Simulation summary

perovskite KMgF3 (space group Pm-3m) by HSE (remark: without LO-TO splitting) -> ω_max(Γ) 443 cm-1 [observed: highest zone-centre phonon = 456.7 cm⁻¹ (single crystal, infrared reflectivity at room temperature)]
LiTi2O4 spinel by GGA-PBEsol (remark: without LO-TO splitting) -> ω_max(Γ) 628 cm-1 [observed: LiTi2O4 (Fd-3m): highest zone-centre phonon = 625.4 cm⁻¹ (film, 294 K, polarised Raman scattering)]
rock-salt MnO by revPBE (remark: without LO-TO splitting) -> ω_max(Γ) 161 cm-1 [observed: highest zone-centre phonon = 293.6 cm⁻¹ (rhombohedrally distorted rock salt, type-II antiferromagnetic, single crystal, 4.3 K, inelastic neutron scattering)]
olivine-type LiNiPO4 by r2SCANh (remark: without LO-TO splitting) -> ω_max(Γ) 1158 cm-1
cubic Mg3Al2Si3O12 (space group Ia-3d) by revPBE+D3 (remark: without LO-TO splitting) -> ω_max(Γ) 1043 cm-1
tetragonal ZrSiS (space group P4/nmm) by OFR2 (remark: without LO-TO splitting) -> ω_max(Γ) 345 cm-1 [observed: highest zone-centre phonon = 347 cm⁻¹ (tetragonal PbFCl-type, single crystal, 300 K, Raman spectroscopy)]
orthorhombic K3SbS4 (space group Cmc2_1) by LDA (remark: without LO-TO splitting) -> ω_max(Γ) 370 cm-1 [observed: highest zone-centre phonon = 390 cm⁻¹ (powder, Raman)]
tetragonal Na3SbS4 (space group P-42_1c) by BEEF-vdW (remark: without LO-TO splitting) -> ω_max(Γ) 373 cm-1
rhombohedral Sb2Te3 (space group R-3m) by vdW-DF2 (remark: without LO-TO splitting) -> ω_max(Γ) 146 cm-1 [observed: highest zone-centre phonon = 165 cm⁻¹ (rhombohedral, Raman spectroscopy)]
rhombohedral CdCl2 (space group R-3m) by revPBE+D3 (remark: without LO-TO splitting) -> ω_max(Γ) 227 cm-1
tetragonal Na3PS4 by r2SCAN, harmonic (remark: without LO-TO splitting) -> ω_max(Γ) 560 cm-1 [observed: highest zone-centre phonon = 570 cm⁻¹ (powder, 100 K, Raman)]
monoclinic MgWO4 by PBE+D3 (remark: without LO-TO splitting) -> ω_max(Γ) 897 cm-1 [observed: highest zone-centre phonon = 917 cm⁻¹ (Raman spectroscopy)]
Ti3GeC2 MAX phase by r2SCANh (remark: without LO-TO splitting) -> ω_max(Γ) 691 cm-1 [observed: highest zone-centre phonon = 664 cm⁻¹ (highest Raman-active mode, A1g, Raman spectroscopy)]
ferroelectric NaNO2 by revPBE (remark: without LO-TO splitting) -> ω_max(Γ) 1300 cm-1 [observed: highest zone-centre phonon = 1320 cm⁻¹ (ferroelectric, 298 K, nu1 internal mode, A1; only TO frequencies listed)]
cubic Cs2SnI6 (space group Fm-3m) by optB86b-vdW (remark: without LO-TO splitting) -> ω_max(Γ) 154 cm-1
zinc-blende HgSe (space group F-43m) by LAK (remark: without LO-TO splitting) -> ω_max(Γ) 96 cm-1 [observed: highest zone-centre phonon = 133 cm⁻¹ (90 K, Raman scattering)]
fluorite CdF2 (space group Fm-3m) by r2SCAN+D3 (remark: without LO-TO splitting) -> ω_max(Γ) 318 cm-1 [observed: highest zone-centre phonon = 315 cm⁻¹ (300 K, Raman scattering)]
zircon-type YVO4 by HSE (remark: without LO-TO splitting) -> ω_max(Γ) 938 cm-1 [observed: highest zone-centre phonon = 891.1 cm⁻¹ (Raman)]